spinel LiTi$_2$O$_4$
functional: DFT-PBEsol
calculated band gap: 0.00 eV

lead selenide (PbSe), isolated sheet
functional: DFT (r2SCAN)
calculated band gap: 1.62 eV

rhombohedral ZnCdHfSnO$_6$ (#146)
functional: HSE03
calculated band gap: 3.71 eV

ZnInGaTe4 (C2)
functional: DFT (r2SCAN)
calculated band gap: 1.40 eV

CaSb2 (P21/m), (010) surface, 8.6 Å film
functional: DFT-PBE
calculated band gap: 0.00 eV
experimental value: bulk CaSb2 (P21/m): band gap 0 eV (a metal, no gap)

CoCuAl3 (P3m1), (11-20) surface, 4.0 Å film
functional: optB86b-vdW
calculated band gap: 0.00 eV

tetragonal Cs$_2$Tl$_2$BrCl$_5$ (#107)
functional: hybrid DFT (HSE06)
calculated band gap: 1.32 eV

monoclinic ScGa$_2$AlO$_6$ (#8)
functional: DFT (LDA)
calculated band gap: 3.45 eV